Simulation summary

[PBEsol+DMFT] BaCoGa₆ [P4/mmm]: highest long-lived on-site d-electron moment in the paramagnetic (PM) phase = 0.280 μB, largest instantaneous d-shell magnetic moment = 1.376 μB, mass enhancement m*/m = 1.258
[MN15-L] InAu₂Sb [P4/mmm], +1% uniaxial deformation along [100], cell otherwise fixed: density of states within about 0.2 eV of the Fermi energy = 0.414 states/eV per atom, avg. Fermi velocity vF = 10.43 10⁵ m/s
[EV93] germanium(II) iodide [P6₃mc]: calculated minimum direct band gap = 2.252 eV [measured: GeI2 (P-3m1): band gap = 2.59 eV (optical measurement)]
[TASK] C10H14FeN4O12 [P-1], at 8 GPa (remark: doubtful: the gap is so narrow that the bands may be crossed or inverted): calculated band-gap energy = 0.07 eV
[DFT-PBEsol] AuIn2 [Fm-3m]: bulk elastic modulus = 70 GPa
[SevenNet-0 (machine-learned potential)] Ag3AuHg2O8 [P-1], +2% uniaxial strain along [100]: elastic strain energy = 1.444 meV atom⁻¹, axial stress under uniaxial loading (tensile positive) = 1.680 GPa
[hybrid DFT (HSE06)] PbSn₂Se₂Te [P3m1] (remark: doubtful: the cell may not be fully relaxed): calculated minimum direct band gap = 0.254 eV
[CAM-B3LYP] KHgN3O6 [R3]: calculated band-gap energy = 6.08 eV